{"formula": "Cs2AgSbCl6 double perovskite", "sg": "Fm-3m", "xc": "MS2", "ΔE_f [eV per atom]": -1.4}
{"formula": "TiOCl", "sg": "Pmmn", "xc": "r2SCAN0, Reuss's bound, as under hydrostatic pressure", "incompressibility [GPa]": 13, "measured": "bulk modulus 31 GPa (orthorhombic layered oxyhalide, ambient-pressure phase, 300 K, synchrotron x-ray powder diffraction)"}
{"formula": "CeRhAs", "sg": "Pnma", "xc": "optB88-vdW", "cell volume per atom [A^3/atom]": 20, "measured": "volume 19.92 Å³/atom (diffraction)"}
{"formula": "gamma-CuI", "sg": "F-43m", "case": "on the r2SCAN+rVV10 structure", "xc": "HSE06", "remark": "on the structure from r²SCAN+rVV10, of the electrons alone, at long wavelengths", "refractive index": 2.26, "n_max − n_min": 0.000, "measured": "refractive index 2.346 (marshite, at 589 nm, natural crystal)"}
{"formula": "V2GeC", "sg": "P63/mmc", "xc": "revTPSS", "remark": "without LO-TO splitting", "ω_max(Γ) [cm⁻¹]": 697}
{"formula": "LiEuPSe4", "sg": "Ama2", "xc": "r²SCAN", "energy required to separate the solid into free neutral atoms [eV per atom]": 3.52}
{"formula": "Cs2AgBiBr6 double perovskite", "xc": "r2SCANh", "incompressibility [GPa]": 25, "measured": "bulk modulus 27.3 GPa"}
{"formula": "CsCl-type RuAl", "xc": "PET-OMat, Reuss's bound at 300 K, on a structure that the potential relaxed and DFT didn't", "incompressibility [GPa]": 188, "measured": "bulk modulus 208 GPa"}
{"formula": "CuN3", "sg": "I41/a", "xc": "revPBE+D3", "remark": "of the electrons alone, at long wavelengths", "refractive index": 2.52, "n_max − n_min": 1.02}
{"formula": "scheelite-type BaMoO4", "sg": "I41/a", "xc": "r2SCAN0", "incompressibility [GPa]": 66, "measured": "bulk modulus 56 GPa (scheelite, high-pressure synchrotron powder X-ray diffraction)"}
{"formula": "diopside (CaMgSi2O6)", "sg": "C2/c", "xc": "MS2", "unit cell dimension a [Å]": 9.759, "lattice constant b [Å]": 8.901, "length of lattice vector c [Å]": 5.249, "∠(a, c) [°]": 105.98, "measured": "a = 9.752, b = 8.926, c = 5.248 Å (powder XRD, on the paper's own axes)"}
{"formula": "rhombohedral Bi2Se3", "sg": "R-3m", "xc": "OFR2", "ΔE_f [eV per atom]": -0.4, "measured": "formation enthalpy -33.5 kcal/mol (298 K, high-temperature calorimetry)"}
{"formula": "PdCrO2 delafossite", "xc": "PBE0", "aggregate shear modulus [GPa]": 79.8, "aggregate Young's modulus [GPa]": 211, "Poisson's ratio of a randomly oriented polycrystal": 0.319, "c11 [GPa]": 271, "c12 [GPa]": 105, "c13 [GPa]": 134}
{"formula": "thenardite-type Cd2SiO4", "xc": "BLYP", "c33 [GPa]": 236, "c44 [GPa]": 22.5, "c66 [GPa]": 32.8}
{"formula": "EuBiW2O9", "sg": "Pnma", "xc": "r2SCAN0", "ΔE_f [eV per atom]": -2.3}
{"formula": "hexagonal close-packed Tb", "xc": "rev-vdW-DF2", "c33 [GPa]": 85.8, "c44 [GPa]": 21.7, "c66 [GPa]": 25.2, "measured": "C33 74.39 GPa (α, close-packed hexagonal, single crystal, 300 K), C44 21.75 GPa (α, close-packed hexagonal, single crystal, 300 K)"}
{"formula": "BaHgSe2", "sg": "Pmc21", "xc": "GGA-PBE", "ΔE_f [eV per atom]": -1.2}
{"formula": "delafossite CuGaO2", "sg": "R-3m", "xc": "revTPSS", "remark": "without LO-TO splitting", "ω_max(Γ) [cm⁻¹]": 702, "measured": "highest zone-centre phonon 729 cm⁻¹ (rhombohedral delafossite, Raman spectroscopy)"}
{"formula": "perovskite KZnF3", "sg": "Pm-3m", "xc": "HSE06", "c33 [GPa]": 131, "c44 [GPa]": 35.9, "c66 [GPa]": 35.9, "measured": "C44 38.1 GPa"}
{"formula": "TlCl", "sg": "Pm-3m", "xc": "revTPSS", "remark": "without LO-TO splitting", "ω_max(Γ) [cm⁻¹]": 60, "measured": "zone-centre TO phonon 63 cm⁻¹ (infrared reflectivity oscillator fit)"}
{"formula": "rock salt NaCl", "xc": "r²SCAN", "remark": "of the electrons alone, at long wavelengths", "refractive index": 1.55, "n_max − n_min": 0.000, "measured": "refractive index 1.5443 (visible light)"}
{"formula": "Na2Ti2Sb2O", "sg": "I4/mmm", "xc": "HSEsol", "unit cell dimension a [Å]": 4.121, "length of lattice vector c [Å]": 16.453, "measured": "a = 4.144, c = 16.561 Å"}
{"formula": "monoclinic MoO2", "xc": "optB86b-vdW", "Mo spin moment [μ_B]": 0.00}
{"formula": "CoCO3", "sg": "R-3c", "xc": "r²SCAN", "c33 [GPa]": 164, "c44 [GPa]": 54.3, "c66 [GPa]": 73.1}